DFT results

compound, space group, functional, volume per atom [Å3/atom], experimental value
N1 Ta2 Zr1, #129, r²SCAN+rVV10, 15.3, -
half-Heusler TiNiSn, #216, r²SCAN+rVV10, 17.0, volume = 17.47 Å³/atom (diffraction)
O28 Ta5 Y11, #12, r2SCAN, 12.9, -
Cl1 Cr1 O3 Sr2, #129, r²SCAN+U, 15.6, -
B7 Os1 Tb3, #63, r2SCAN, 11.8, -
P3 Y4, #166, optB86b-vdW, 24.6, -
O4 Pr1 V1, #14, r2SCAN, 13.6, -
ilmenite ZnSnO₃, -, rev-vdW-DF2, 11.6, -
O7 Zn3 Zr2, #36, r2SCAN, 11.5, -
Co1 Mo5 Ta6, #71, r2SCAN, 16.3, -
Tc2 W1 Zr1, #225, r2SCAN, 16.1, -
L12 LuPd₃, -, r2SCAN, 16.6, volume = 16.35 Å³/atom (diffraction)